Computed values

GGA-PBE gives a (001)-oriented surface of PtCu4 intermetallic [Immm] (6.5 Å film) a workfunction of 4.13 eV.
r2SCAN+rVV10 predicts that ZrSe3 (zirconium triselenide) [P21/m] (remark: doubtful: it includes the strain energy of another functional's geometry) has a formation enthalpy of -1.24 eV per atom.
rVV10 predicts that the neutral Br vacancy (7-fold site) in barium thorium bromide BaThBr6 [Pmma] (32-atom cell) has a total magnetic moment per cell of 1 Bohr magnetons and a largest on-site spin moment of 0.266 Bohr magnetons.
GGA-PBE predicts that the (11-20) surface of wurtzite AlN [P63mc] (9.4 Å film) has a specific surface energy of 2.22 J m-2.
MACE-MPA-0 (machine-learned potential) gives Ga2AlBi3 [I-4m2] a stiffness matrix element C44 of 23.68 GPa.
GGA-PBEsol predicts that TiAl (titanium monoaluminide) [C2/m] has a minimum atomic pair distance r_min of 2.733 angstrom.
SevenNet-0 (machine-learned potential) predicts that Ni3Fe intermetallic [I4/mmm] has a volume per atom of 11.0 A^3/atom. Measurements on Ni3Fe (Pm-3m) find a volume of 11.14 Å³/atom (diffraction).
GGA-PBE gives a neutral As antisite on the Ga site (site 3 of 5) in gallium aluminum arsenide Ga5AlAs6 [P1] (24-atom cell, from the pure elements) (remark: doubtful: it includes the strain energy of another functional's geometry) a formation energy E_f of 1.98 eV.